First-principles data

When Rh3Ru4 (P6_3/m) is calculated with HSE06, the calculated band gap is 0.00 eV.
We ran HSE06 on CsBrCl2 (P6_3/mmc) and found that its calculated band gap is 3.99 eV.
When LuSn2 (Cmcm) is calculated with r2SCAN, the calculated band gap is 0.00 eV.
When the SnAlMg4 (101) surface (P4/mmm) (film thickness 3.9 Å) is calculated with r2SCAN, the calculated band gap is 0.00 eV.
When PbCs2GeSb2 (Cm) is calculated with HSE06, the calculated band gap is 0.50 eV.
When PdPtLa2P2 (Amm2) is calculated with WC, the calculated band gap is 0.00 eV.
We ran TASK on the CrWB (100) surface (Immm) (film thickness 4.6 Å) and found that its calculated band gap is 0.00 eV.
When the Mn2GdSi2 (100) surface (I4/mmm) (film thickness 7.7 Å) is calculated with HSE06, the calculated band gap is 0.00 eV.
We ran HSE06 on the AuNb (100) surface (Cmme) (film thickness 7.2 Å) and found that its calculated band gap is 0.00 eV.
When the ScSrP (100) surface (P4/nmm) (film thickness 22.9 Å) is calculated with HSE03, the calculated band gap is 0.00 eV.
We ran HSE06@PBE on Nb3TaN4O4 (Cm) and found that its calculated band gap is 3.08 eV.
We ran HSE06 on GaAl3PAs3 (Cm) and found that its calculated band gap is 2.03 eV.
We ran HSE06 on BaZn (P63/mmc) and found that its calculated band gap is 0.00 eV.
When the Cu5Pd7 (100) surface (C2/m) (film thickness 7.2 Å) is calculated with HSE06, the calculated band gap is 0.00 eV.
We ran r2SCAN on a slab model of the (311) surface of Li2O (approximately 14 Å thick, with Na on the outermost Li sites) and found that its calculated band gap is 1.79 eV.
We ran LDA on cubic PdSe2 and found that its calculated band gap is 0.00 eV. Experiment gives PdSe2 (layered pentagonal, Pbca) a band gap of 0.5 eV (optical transmission and reflection).
When Ni4PtPdB2 (Amm2) is calculated with HSE12+SOC (remark: doubtful: it relaxed to a cell whose proportions differ from the given one's by over 8%), the calculated band gap is 0.00 eV.
When a slab model of the (100) surface of CuIr (~11 Å thick ({111} of the parent cubic lattice)) is calculated with HSE06, the calculated band gap is 0.00 eV.
When the Al5Co6Ge (010) surface (Cmmm) (film thickness 12.0 Å) is calculated with r2SCAN, the calculated band gap is 0.00 eV.
We ran PBEsol+DMFT on the Mn2BaGe2 (100) surface (I4/mmm) (film thickness 8.1 Å) and found that its calculated band gap is 0.00 eV.
We ran PBEsol on the (100) surface of Hf2ZrNbN4 (I-4m2) (4.5 Å film) and found that its calculated band gap is 0.00 eV.
When the PbLiRbCl6 (11-20) surface (P312) (film thickness 13.2 Å) is calculated with HSE06, the calculated band gap is 1.47 eV.
When a (100) film of V5GaAl2 (about 9 Å thick ({110} on the underlying tetragonal axes)) is calculated with SCAN+rVV10, the calculated band gap is 0.00 eV.
When the ordered In0.25Al0.75Sb (010) surface (Cm) (film thickness 6.6 Å) is calculated with HSE12, the calculated band gap is 0.77 eV.